Computed values

When Ga5P4Sb (I-4m2) is calculated with DFT-LDA, the electron band mass is 0.14 m_0.

We ran DFT (PBEsol) on sodium zinc fluoride (NaZnF$_{3}$) (No. 221) and found that its electron band mass is 0.45 m_0.

When the P$_{S}$ defect in ordered Cd$_{0.5}$Zn$_{0.5}$Se$_{0.5}$S$_{0.5}$ (No. 25) (substitution level 1/8) is calculated with DFT (PBE), the energy of substitution is 2.1 eV.

When a NaCl-type thorium mononitride(001) slab (7.7 Å thin film) is calculated with r2SCAN meta-GGA, the density of states within about 0.2 eV of the Fermi energy is 0.347 states/eV per atom.

When the C$_{N}$ defect in rock-salt aluminum nitride (substitution level 1/16) is calculated with DFT (PBEsol), the unit-cell edge length a is 4.063 angstrom, the average distance from the dopant site to its 6 nearest neighbors is 2.030 angstrom and the volume change per atom is 1.061 %.

We ran r2SCAN meta-GGA on the (010) surface of Ta2WMoSi8 (Cmm2) (8.0 Å film) and found that its mean nearest-neighbour distance is 2.521 angstrom, its slab thickness d between the centres of the outermost atoms is 6.386 angstrom and its shortest nearest-neighbor distance is 2.500 angstrom.

When a HfPtGe$_{2}$(100) slab (No. 31) (5.8 Å thin film) is calculated with r2SCAN meta-GGA, the work function φ is 4.4 eV.

We ran PBE+D3(BJ) on ordered BiSb$_{3}$Se$_{0.5}$S$_{2.5}$Te$_{3}$ (No. 6) and found that its formation energy is -0.2 eV/atom.

We ran DFT-LDA on a PtNiSi$_{2}$(100) slab (No. 31) (5.2 Å thin film) and found that its density of states within about 0.2 eV of the Fermi energy is 0.433 states/eV per atom.

We ran LAK on the V$_{Cu}$[0] defect in Pt$_{2}$CuAl$_{6}$ (No. 164) (36-atom supercell) (remark: doubtful) and found that its density of states within about 0.4 eV of the Fermi energy is 0.315 states/eV per atom.

We ran DFT (PBEsol) on the (110) surface of rock-salt NaBr (Fm-3m) (16.7 Å film) and found that its computed E$_{g}$^dir is 3.642 eV. Experiment gives bulk NaBr (Fm-3m) a band gap of 7.1 eV.

We ran MACE-MPA-0 (machine-learned potential) on the (11-20) surface of RuIr (P-6m2) (8.1 Å film) and found that its γ$_{surf}$ is 3.1 J/m².

When a CoNiSi$_{4}$(001) slab (No. 12) (6.4 Å thin film) is calculated with DFT (PBEsol), the γ$_{surf}$ is 2.0 J/m².

We ran DFT (PBE) on a wurtzite aluminum antimonide(10$\bar{1}$0) slab (11.4 Å thin film) and found that its computed electronic band gap is 1.0 eV. As measured, bulk AlSb (zincblende, F-43m) has a band gap of 1.63 eV.

When the (100) surface of LaPd2Sb2 (P4/nmm) (9.3 Å film) is calculated with rev-vdW-DF2 (remark: doubtful: it includes the strain energy of another functional's geometry), the γ$_{surf}$ is 0.9 J/m².

When the Fe$_{Co}$ defect in cobalt monoboride (CoB) (No. 62) (substitution level 1/16) is calculated with r2SCAN meta-GGA (remark: doubtful), the density of states within about 0.4 eV of the Fermi energy is 0.344 states/eV per atom.

When Ag substituting for Cd in zinc-blende CdSe (F-43m) (1 in 16) is calculated with RPBE (remark: doubtful), the M$_{tot}$ per cell is 0.002 μB and the highest spin moment of any atom is 0.000 μB.

We ran PBE+D4 on SrAl$_{2}$Si$_{2}$ (No. 164) and found that its density of states within about 0.2 eV of the Fermi energy is 0.136 states/eV per atom.

When ordered In$_{0.75}$Ga$_{0.25}$Se$_{0.25}$S$_{0.75}$ (No. 6) is calculated with PBE+D3(BJ), the formation energy is -0.6 eV/atom.

When PbSi5 (C2/m) is calculated with DFT (PBEsol), the cell volume per atom is 23 Å^3/atom.

When a (001) slab of lead iodide (PbI$_{2}$) (No. 136) (7.1 Å thin film) is calculated with MACE-MPA-0 (machine-learned potential), the γ$_{surf}$ is 0.2 J/m².

We ran PBE+D4 on monoclinic gallium oxide (remark: doubtful: it includes the strain energy of another functional's geometry) and found that its formation energy is -2.0 eV/atom. Experimentally, it has a formation enthalpy of -1080 kJ/mol (298 K).

When cadmium gallium selenide (CdGa$_{2}$Se$_{4}$) (No. 5) is calculated with r2SCAN meta-GGA, the cell volume per atom is 26 Å^3/atom. Experimentally, CdGa2Se4 (I-4) has a volume of 25.28 Å³/atom (diffraction).

We ran r2SCAN meta-GGA on ordered ZnS$_{0.5}$Te$_{0.5}$ (No. 156) (remark: doubtful) and found that its orientationally averaged electronic relative permittivity ε$_{r}$,∞ is 6.674 and its n$_{avg}$ (long-wavelength limit, mean over directions) is 2.583.